Simulation summary

Q: What does revPBE give for TaW3 (space group Pm-3n)?
A: The volume is 17.1 Å³ per atom.

Q: What does PET-MAD-S 1.6 (machine-learned potential) give for Li9Ge4 (space group P6_3/mmc) (-1.2% [0001] uniaxial strain)?
A: The volume is 15.4 Å³ per atom.
As measured, unstrained Li9Ge4 (Cmcm) has a volume of 16.61 Å³/atom (diffraction).

Q: What does DFT (PBEsol) give for BaSrHf2O6 (space group P4/mmm)?
A: The volume is 14.0 Å³ per atom.

Q: What does DFT (PBEsol) give for TaW2Mo2 (space group Cm)?
A: The volume is 15.9 Å³ per atom.

Q: What does HSE06@PBE give for CdHgS2 (space group Cm)?
A: The computed smallest direct gap is 1.174 eV.

Q: What does PET-OMAD-S (machine-learned potential) give for CdHgZnS3 (space group Imm2)?
A: The lowest optical phonon at the zone centre (negative if imaginary) is 31.28 cm⁻¹.

Task: estimate the PBE+U result for SnNiSbF7 (space group Cmcm).
Answer: lattice constant a 6.687 Å, lattice constant b 11.25 Å and lattice constant c 7.916 Å

Q: What does DFT (PBE) give for filled skutterudite EuOs4Sb12 (+3% [111] uniaxial strain)?
A: The lattice constant a is 9.471 Å, the density is 9.290 g/cm³, the mean distance to the nearest neighbour is 2.707 Å, the shortest distance from Sb to its first shell of neighbours is 2.655 Å, the longest distance from Sb to its first shell of neighbours is 3.039 Å and the mean transverse strain is -0.920 %.
In the lab, unstrained EuOs4Sb12 (filled skutterudite, Im-3) shows a = 9.319 Å.

Q: What does MACE-MPA-0 (machine-learned potential) give for Li3Cl2Br (space group P-6m2)?
A: The volume is 18.9 Å³ per atom.

Task: estimate the DFT-LDA result for VSnS4 (space group P2/m).
Answer: net moment 0.10 μB per atom

Q: What does DFT (PBEsol) give for ZrHfO4 (space group R-3m)?
A: The energy of formation is -3.51 eV per atom.

Task: estimate the TPSS result for TiNbGe2Si2 (space group F222).
Answer: volume 15.1 Å³ per atom

Task: estimate the DFT (PBE) result for Li2ScTaS4 (space group P2/m).
Answer: energy of formation -1.41 eV per atom

Q: What does SCAN give for SnGe7 (space group R3)?
A: The density of states within about 0.2 eV of the Fermi level is 0.225 states/eV per atom.

Task: estimate the DFT (PBE) result for Co7Si4 (space group P-6m2) (nonmagnetic calculation).
Answer: volume 11.3 Å³ per atom

Task: estimate the PBE+U result for Cs2LiVO4 (space group Cmc2_1) (+1% equibiaxial strain in (001)).
Answer: computed band gap 4.25 eV
As measured, Cs2LiVO4 (Cmc21) has an optical gap of 3.7 eV (at an unstated temperature, by diffuse reflectance, on a polycrystalline sample).